[revPBE+D3(BJ)-ATM] ScInN2 (space group P3m1), -1% biaxial strain in the (0001) plane (remark: without LO-TO splitting): highest Γ-point phonon frequency = 575 cm-1
[PBE+D3] inverse spinel magnesium orthostannate (space group Imma, #74), +1.5% shear deformation between [010] and [001]: calculated lowest direct bandgap = 2.297 eV
[MACE-MPA-0 (machine-learned potential)] Fe2GaO4 (space group Imma, #74), +1.2% isotropic strain within the (001) plane: mean atomic volume = 11.4 Å³ per atom
[LDA] YScGa2O6 (space group P21/c, #14), (001) in-plane biaxial strain of -3%, no out-of-plane cell relaxation: mh* (harmonic average over directions) = 1.116 m_e
[vdW-DF] fluorite-type silica: mean atomic volume = 8.4 Å³ per atom; vs measured: SiO2 (P3121): volume = 12.58 Å³/atom (diffraction)
[Stillinger-Weber (force field)] W2SSe3, two-dimensional structure, in-plane uniaxial ε = +1%, ⊥ shortest lattice translation: elastic strain energy = 1.189 meV/atom, σ2D (uniaxial, tensile positive) = 1.234 N/m
[GGA-PBE] BaBPF10 (space group P-62m, #189), +0.5% isotropic strain within the (0001) plane: electron band mass = 0.71 m_e
[GGA-PBEsol] Pb3S2Se (space group P-3m1, #164): isotropic shear modulus μ (Hill approximation) = 31.99 GPa, E_VRH = 81.01 GPa, C11 = 98.40 GPa, C12 = 29.60 GPa, C13 = 45.08 GPa
[r²SCAN] In2Ga3AlAs6 (space group Cm), +1.5% biaxial strain in the (001) plane: elastic strain energy = 4.379 meV/atom, mean biaxial stress (tension positive) = 1.810 GPa
[GGA-PBEsol] Mg8S7Se (space group P3m1), -1% uniaxial strain along [0001]: mean ε_trans = 0.302 %
[revTPSS] HfMoTi2O8 (space group Pmmm, #47) (remark: doubtful: it includes the strain energy of another functional's geometry): ΔEf = -2.76 eV/atom
[GGA-PBEsol] GaB5As6 (space group Pmm2, #25), -2% strain applied along the [001] axis: mean atomic volume = 14.8 Å³ per atom
[GGA-PBE] HfTi2NbSi4 (space group Pmmm, #47): lowest optical phonon frequency at Γ (imaginary shown as negative) = -42.75 cm-1
[PBE+U] CsBiV2O7 (space group Pmc21, #26): calculated k-mesh bandgap (can be wider than the actual bandgap, values under 0.1 eV given as 0) = 1.81 eV
[SevenNet-l3i5 (machine-learned potential)] MnFe2Pd4Co5 (space group Pmm2, #25) (remark: without LO-TO splitting): highest Γ-point phonon frequency = 298 cm-1
[GGA-PBE] Ba2BiTaO6 (space group R-3), +2% uniaxial strain along [1-100] (remark: doubtful: the cells may differ in a second way, such as a distortion that only some of them made, so their differences needn't come from the stated change): electron band mass = 0.48 m_e
[PBE+D3(BJ)] In2NP (space group Pmn21, #31): ΔEf = 0.02 eV/atom
[GGA-PBEsol] PbCaZrHfO6 (space group F-43m, #216): ΔEf = -2.93 eV/atom
[GFN1-xTB (tight binding)] HfZr3S8 (space group P4/mmm, #123), under 5 GPa pressure: electronic density of states near the Fermi level (within about 0.4 eV) = 0.718 states/eV per atom
[MACE-MPA-0 (machine-learned potential)] lithium scandate (LiScO2) (space group P63/mmc, #194): lowest optical phonon frequency at Γ (imaginary shown as negative) = -73.18 cm-1
[GGA-PBEsol] Sc2In3AlN6 (space group Pmm2, #25), under 2 GPa pressure: longest center-to-vertex distance in the Sc coordination polyhedron = 2.274 Å, volumetric strain = -0.981 %
[GW (G0W0@PBE)] AlTaO4 (space group Cmmm): calculated lowest direct bandgap = 3.542 eV
[GGA-PBE] Hf3NbO8 (space group I-42m, #121): crystal density = 9.369 g/cm³, mean distance to the closest neighbouring atom = 2.038 Å, lattice constant a = 5.075 Å, length of lattice vector c = 10.41 Å, Nb-site bond length averaged over the 4 nearest neighbours = 1.989 Å
[r²SCAN] cubic perovskite barium ruthenate, under 4 GPa pressure (remark: doubtful): bulk modulus = 192 GPa